Simulation summary

| compound | space group | system | functional | remark | result | measured |
|---|---|---|---|---|---|---|
| ordered Hf0.5Zr0.5O2 | I41/a, tetragonal | - | DFT (PBE) | - | computed widest gap in the density of states around E_F 4.283 eV; computed occupied-unoccupied gap 4.283 eV | - |
| A15 Ta | - | (001) slab, slab thickness = 3.3 Å | DFT (PBEsol) | - | surface energy per unit area 3.0 J/m^2 | Ta (Im-3m): mean surface energy = 2.5 J/m² (at the melting point) |
| NbP | I41md, tetragonal | - | DFT (PBEsol) | - | mean atomic volume 16 Å³/atom | - |
| CdI2-type FeBr2 | P-3m1 | sheet, 4 layers | rev-vdW-DF2 | - | average DOS within approximately ±0.2 eV of the Fermi level 0.941 states/eV per atom; degree of spin polarisation around E_F -100 %; largest single-site spin moment (m_max) 3.452 μB | - |
| MoTe2 | - | neutral Te on the Mo site in a sheet, 36-atom supercell | DFT (PBEsol) | - | thickness between the outermost atoms 4.240 Å; average nearest-neighbor outward relaxation at the defect site 0.244 Å; greatest distance moved by any host atom 0.491 Å | - |
| ordered Ga0.4Al0.6As | Cm, monoclinic | - | PET-MAD-S 1.6 (machine-learned potential) | - | formation energy -0.5 eV per atom | - |
| AlGa2As3 | P3m1, trigonal | (11-20) slab, slab thickness = 8.0 Å | r2SCAN meta-GGA | - | computed E_gap 1.4 eV | - |
| MgH2O2 | - | freestanding sheet | r2SCAN meta-GGA | - | VBM depth below vacuum 4.8 eV | - |
| Al3In3P2Sb4 | P3m1, trigonal | neutral Al on the In site (site 1 of 3), 36-atom supercell | r2SCAN meta-GGA | - | average nearest-neighbor outward relaxation at the defect site -0.145 Å; greatest distance moved by any host atom 0.164 Å | - |
| B6C3SeS2 | - | sheet | PW91 | doubtful | EA 3.6 eV | - |
| Sc2InN3 | Immm | (001) surface, 9.7 Å film | DFT-LDA | - | VBM depth below vacuum 3.8 eV | - |
| wurtzite InN | - | - | DFT (PBE) | - | mean atomic volume 16 Å³/atom | volume = 15.39 Å³/atom (diffraction) |
| Ga2NP | P3m1, trigonal | neutral vacancy on the N sublattice, 36-atom supercell | DFT (PBEsol) | - | average nearest-neighbor outward relaxation at the defect site -0.087 Å; greatest distance moved by any host atom 0.831 Å | - |
| PtTiSi2 | Pmn21, orthorhombic | (100) slab, slab thickness = 3.6 Å | DFT (PBE) | - | VBM depth below vacuum 3.9 eV | - |
| BaNCSCl | P21/m, monoclinic | (010) slab, slab thickness = 4.6 Å | PBE0@PBE | - | computed E_gap 6.1 eV | - |
| ordered Sn0.25Si0.75 | Pmma, orthorhombic | (100) slab, slab thickness 7.9 Å, H-passivated | DFT (PBEsol) | - | z_max − z_min of the non-H nuclei in the slab 6.421 Å; shortest distance between non-H atoms 2.351 Å | - |
| NiCuO4 | Imma | Ga substituting for Ni, 1 in 4 | r2SCAN meta-GGA | doubtful | average DOS within approximately ±0.4 eV of the Fermi level 0.329 states/eV per atom; degree of spin polarisation around E_F 69.35 % | - |
| NiAs-type CuSn | - | - | r2SCAN meta-GGA | - | mean atomic volume 19 Å³/atom | volume = 19.33 Å³/atom (diffraction) |
| Sn2TiO6 | C2, monoclinic | - | rigid-ion Morse (force field) | - | mean atomic volume 13 Å³/atom | - |
| NbN | I41md, tetragonal | (110) slab, slab thickness = 7.1 Å | PET-OMat-S (machine-learned potential) | - | surface energy per unit area 2.6 J/m^2 | - |
| NiRu | R-3m, rhombohedral | Pd dopant on a Ni site, 1/16 substitution | DFT (PBE) | - | average DOS within approximately ±0.4 eV of the Fermi level 1.480 states/eV per atom | - |
| rock-salt LuBi | Fm-3m | (001) surface, 9.3 Å film | DFT (PBE) | - | surface energy per unit area 0.5 J/m^2 | - |
| Bi2Sb2S3Se3 | P1 | - | PBE+D3(BJ) | - | computed E_gap 0.3 eV | - |
| SnInCo3S2 | R-3m, rhombohedral | Bi dopant on a Sn site, 1/4 substitution | DFT (PBE) | - | substitution energy E_sub 0.8 eV | - |